Compound	Space group	Case	Theory	Remark	Result	observed
SrTiO₃	Imma, no. 74	-0.5% uniaxial strain along [100]	rigid-ion Morse (force field)	doubtful	volume 12.0 Å³ per atom	unstrained SrTiO3 (Pm-3m): volume 11.91 Å³/atom (diffraction)
GaP	R3̄m, no. 166	+1.5% biaxial strain in the (0001) plane	GW (G0W0 from PBE)	-	calculated band gap 1.43 eV	unstrained GaP (phase not stated): band gap 2.32 eV (77 K)
GaTaCGe	P3m1, no. 156	-	MACE-MPA-0 (machine-learned potential)	-	lowest optical phonon at the zone centre (negative if imaginary) 31.89 cm⁻¹	-
Se	Pmma	-	LDA (VWN)	-	density of states within about 0.2 eV of the Fermi level 0.460 states/eV per atom; mean Fermi velocity 10.01 10⁵ m/s	-
In2NAs	Pmn21	+2.4% biaxial strain in the (001) plane	GGA-PBE	-	mean in-plane stress, positive in tension 2.906 GPa	-
In₅BN₄P₂	P3m1, no. 156	-2% biaxial strain in the (0001) plane	GGA-PBEsol	-	strain normal to the (0001) plane 1.081 %	-
WMo₂S₆	-	2D slab, +0.8% biaxial strain in its plane	rev-vdW-DF2	-	energy relative to the unstrained cell 2.048 meV/atom; mean in-plane stress, positive in tension 1.388 N/m	-
CaPb₅SnGeO₂	Amm2, no. 38	-	DFT-LDA	-	formation energy -0.62 eV per atom	-